First-principles data

Calculations on Cu4Ni2Sn3Sb3 (space group R32, no. 155) (+3% biaxial (11-20) strain at constant perpendicular cell length) with DFT-r2SCAN yield a mean distance to the nearest neighbour of 2.614 Å, a shortest distance from Sn to its first shell of neighbours of 2.693 Å and a longest distance from Sn to its first shell of neighbours of 2.777 Å.
Calculations on AgCuGa2SeSTe2 (space group P1) with DFT-PBEsol yield an energy of formation of -0.3 eV/atom.
With PET-OMAD-S (machine-learned potential), we obtain for Hf4PtPd (space group P4/mmm, no. 123) (-1.2% uniaxial strain parallel to [001]) a volume of 19 Å³/atom.
With PET-OMAD-S (machine-learned potential), we obtain for YAu2 (space group I4/mmm, no. 139) an elastic constant C44 of 43.44 GPa, a Poisson's ratio (Hill average) of 0.320, a longitudinal speed of sound in a polycrystal of 3.535 km/s, a transverse speed of sound in a polycrystal of 1.819 km/s and an elastic Debye temperature of 222.9 K.
Calculations on Y5Mg (space group P-6m2) with DFT-HSE06 yield a lowest optical phonon at the zone centre (negative if imaginary) of 36.09 cm⁻¹.
With DFT-PBEsol, we obtain for TaRhIr2 (space group P4/mmm, no. 123) a volume of 15 Å³/atom.
With DFT-r2SCAN, we obtain for EuCu2Sn2 (space group C2/m, no. 12) (same cell size and shape as CaCu2Sn2) a lowest optical phonon at the zone centre (negative if imaginary) of 83.56 cm⁻¹.
With DFT-HSE06, we obtain for Zr3TaN (space group Pm-3m, no. 221) (same cell size and shape as Ti3TaN) a calculated band gap of 0.0 eV.
With PBE0-1/3, we obtain for Sr2MgCrO6 (space group I4/m, no. 87) a calculated smallest direct gap of 2.861 eV.
With DFT (LDA), we obtain for NbWCN (space group Pmn21, no. 31) a density of states within about 0.2 eV of the Fermi level of 0.134 states/eV per atom.
In experiments on unstrained Ge (Fd-3m), the volume is 22.63 Å³/atom (diffraction). With PET-MAD-S 1.6 (machine-learned potential), we obtain for hexagonal-diamond Ge (-1.5% uniaxial strain parallel to [1-100]) a volume of 23 Å³/atom.
Calculations on Ag2ZnGeSeS3 (space group Cm, no. 8) with B3LYP yield a calculated band gap of 1.7 eV.
As measured, unstrained TiSi2 (Fddd) has a volume of 14.14 Å³/atom (diffraction). With HSEsol, we obtain for C54-TiSi2 (+2.4% uniaxial strain parallel to [100]) a volume of 14 Å³/atom.
With BEEF-vdW, we obtain for Ni5Cu (space group P4/mmm, no. 123) a net moment of 0.5 μB/atom.
With DFT-HSE06, we obtain for BaSr2CaSe4 (space group P2/m, no. 10) a lowest optical phonon at the zone centre (negative if imaginary) of 64.71 cm⁻¹.
Calculations on SrPtTe (space group I41md, no. 109) with DFT-r2SCAN yield a density of 8.424 g/cm³, a mean distance to the nearest neighbour of 2.892 Å, a lattice constant a of 4.499 Å and a mean distance from the Sr site to its 12 nearest neighbours of 3.462 Å.